Computed values

FeIr3 (space group Pm-3m); DFT-r2SCAN; G-modulus 162 GPa; E 414 GPa
CdMg2O3 (space group P-3m1); DFT-r2SCAN; G-modulus 90 GPa; E 227 GPa
ZnLiCsO2 (space group I-4m2); DFT-r2SCAN; G-modulus 29 GPa; E 75 GPa
Fe2(C2O4)(HPO4)2·2H2O (space group P-1); r²SCAN+U+rVV10; G-modulus 23 GPa; E 60 GPa
Al12Mg17 (space group I-43m); DFT-r2SCAN; G-modulus 28 GPa; E 71 GPa [expt.: Young's modulus 75.8 GPa (β, β precipitate in AZ61 alloy, 4 mN load, nanoindentation)]
Mg2BaP2 (space group P-3m1); r²SCAN+rVV10; G-modulus 42 GPa; E 100 GPa
orthorhombic CaGe2O5; DFT-r2SCAN; G-modulus 92 GPa; E 234 GPa
Ni7La2 (space group R-3m); DFT-r2SCAN; G-modulus 47 GPa; E 127 GPa
CoCs2SiO4 (space group Cmc21); r²SCAN+U; G-modulus 14 GPa; E 37 GPa
Ni4Mn (space group Cmmm); DFT-r2SCAN; G-modulus 100 GPa; E 256 GPa [expt.: Ni4Mn (alloy, Fm-3m): Young's modulus 191 GPa (nanoindentation)]
Sn3Zr5B (space group P63/mcm); r²SCAN+rVV10; G-modulus 84.9 GPa; E 206 GPa
GeSi2O6 (space group C2/c); DFT-r2SCAN; G-modulus 25 GPa; E 57 GPa
TaTi3C4 (space group Pm-3m); DFT-r2SCAN; G-modulus 217 GPa; E 520 GPa
MgAg2GeO4 (space group Pc); DFT-r2SCAN; G-modulus 19 GPa; E 53 GPa
Na2TeO4 (space group Pbcn); DFT-r2SCAN; G-modulus 35 GPa; E 90 GPa
corundum-type Ga2O3; DFT-r2SCAN; G-modulus 103.6 GPa; E 271 GPa [expt.: Ga2O3 (C2/m): shear modulus 79.9 GPa (single crystal, resonant ultrasound spectroscopy); Ga2O3 (R-3c): Young's modulus 283.4 GPa (film, (0001) face, nanoindentation)]
BiLa3O7 (space group Cmcm); DFT-r2SCAN; G-modulus 65 GPa; E 167 GPa
VSmO3 (space group Pnma); r²SCAN+U; G-modulus 86 GPa; E 226 GPa
FeSi-type CrGe; DFT-PBEsol; G-modulus 101 GPa; E 253 GPa
Mg5O6H2 (space group P-3m1); r²SCAN+rVV10; G-modulus 68 GPa; E 166 GPa
Rh2BaSi9 (space group C2/c); DFT-r2SCAN; G-modulus 79 GPa; E 194 GPa
Pt2CuSn (space group I4/mmm); DFT-r2SCAN; G-modulus 57 GPa; E 156 GPa
LaCrGe3 (space group P63/mmc); DFT-r2SCAN; G-modulus 56 GPa; E 136 GPa
InAl4Sb5 (space group Imm2); r²SCAN+rVV10; G-modulus 30 GPa; E 76 GPa